PET-OMat-S (machine-learned potential) run on La2Mg6SiGe (Amm2) finished: bulk modulus K = 47 GPa
HLE17 run on Cs₂GeI₄ (I4/mmm, tetragonal) finished: electron effective mass m* = 0.19 mₑ
PET-MAD-S 1.6 (machine-learned potential) run on CdGa₄Sb₄Se (R3m, rhombohedral), (0001) biaxial strain, ε∥ = +1.6%, ε⊥ = 0 finished: energy difference ΔE with respect to the unstrained lattice = 5.204 meV per atom, average in-plane stress (tensile positive) = 1.724 GPa
DFT-r2SCAN run on A-site-ordered perovskite SrCu₃Sn₄O₁₂ finished: bulk modulus K = 197 GPa
SOGGA run on MnGaAl₃ (Imma, orthorhombic), ferromagnetic (110) sheets with alternating magnetization finished: total magnetic moment per atom = 0.00 μB/atom
DFT-HSE06 run on CaAuZn₂Ga (I4mm, tetragonal) finished: calculated band gap = 0.00 eV
DFT-PBEsol run on Nb3CoNi2Si3 (P3m1) finished: heat of formation = -0.19 eV/atom
WC run on SiSn (P6₃mc, hexagonal), (0001) biaxial strain, ε∥ = +3%, ε⊥ = 0 finished: lowest Γ-point phonon frequency excluding acoustic modes (imaginary reported as negative) = 50.08 cm-1
r²SCAN+D3(BJ) run on TiZrV₂Se₈ (P2/m, monoclinic), at p = 1 GPa finished: cell parameter a = 6.068 Å, lattice parameter b = 3.585 Å, cell parameter along the c axis = 11.79 Å, ρ_calc = 5.650 g/cm³, mean nearest-neighbor separation = 2.527 Å, mean Ti-site bond distance (CN = 6) = 2.551 Å
SCAN+rVV10 run on LaScP₂ (R3̄m, rhombohedral) finished: D(E) averaged from about 0.2 eV below to about 0.2 eV above EF = 0.090 states/eV per atom
WC run on K₂MgCl₂I₂ (I4/mmm, tetragonal), at p = 1.5 GPa finished: calculated band gap = 3.77 eV
DFT-PBEsol run on AmI₂ (P2₁/c, monoclinic) (remark: doubtful) finished: cell parameter a = 7.236 Å; vs measured: a = 7.677, b = 8.311, c = 7.925 Å (diffraction, on the paper's own axes)